First-principles data

r2SCAN gives Au substituting for Ni in MnNiTi2O6 [R3] (1 in 4) a substitution energy of 3.83 eV.
revTPSS gives a sheet of MoTe2 an electron affinity of 3.86 eV.
rigid-ion Morse (force field) gives MgCo₃O₄ [No. 12] (remark: not the ground state) a shear modulus (Hill average) of 95.84 GPa and a Young's modulus (Hill average) of 240.0 GPa.
PBE predicts that the (100) surface plane of yttrium nickel borocarbide (YNi₂B₂C) [No. 139] (7.1 Å film) has a mean distance to the nearest neighbour of 1.834 Å, a distance between the film's outermost nuclei of 5.512 Å and a shortest distance between two atoms of 1.456 Å.
MACE-MPA-0+D3(BJ) (machine-learned potential) gives orthorhombic lanthanum tantalate(010) (15.0 Å film) a surface energy of 0.99 J/m2.
PBE predicts that HfTiN₂ [No. 123] (remark: doubtful: it includes the strain energy of another functional's geometry) has a formation energy of -1.84 eV/atom.
LDA predicts that alpha-cristobalite silica(001) (5.2 Å film) has a surface energy of 2.37 J/m2. Measurements on SiO2 (amorphous) find a mean surface energy of 0.27 J/m² (surface enthalpy).
GFN1-xTB (tight binding) gives GaAl5As2P4 [Pm] a volume of 21.6 Å³/atom.
PBEsol gives HfTaSi(010) [No. 46] (9.5 Å film) a mean distance to the nearest neighbour of 2.610 Å, a distance between the film's outermost nuclei of 8.077 Å and a shortest distance between two atoms of 2.459 Å.
PBE+D3(BJ) gives In substituting for W in NbWSe4 [P-6m2] (1 in 4) a lattice constant a of 3.424 Å, a lattice constant c of 12.54 Å, a mean distance from the doped site to its 6 nearest neighbours of 2.702 Å and a change in volume per atom of 3.630 %.
PET-MAD-S 1.6 (machine-learned potential) predicts that HfTi₄N₅ [No. 71] (remark: without LO-TO splitting) has a highest zone-center phonon of 584 cm-1.
PBEsol gives bcc iron [No. 229] a density of states within about 0.2 eV of the Fermi level of 0.951 states/eV per atom, a mean Fermi velocity of 4.146 10⁵ m/s, a spin polarisation near the Fermi level of 44.88 % and a largest spin moment on one atom of 2.101 μB. As measured, it has an ordered moment of 2.2 μB (bcc, for Fe, 0 K, neutron diffraction).
LDA predicts that Bi(As) (site 2 of 3) in Ga₅AlP₃As₃ [No. 6] (1 in 6) (remark: doubtful: it includes the strain energy of another functional's geometry) has a substitution energy of 1.55 eV.
PBEsol gives AsP(112̄0) [No. 160] (16.3 Å film) a calculated band gap of 0.00 eV. Measurements on bulk AsP (alloy, Cmce) find a band gap of 0.23 eV (FTIR absorption).
PBEsol predicts that InGaNAs(112̄0) [No. 156] (3.7 Å film) has a surface energy of 0.50 J/m2.
PBE predicts that the (100) surface of InGa2PAs2 [Imm2] (8.1 Å film) has an electron affinity of 3.82 eV.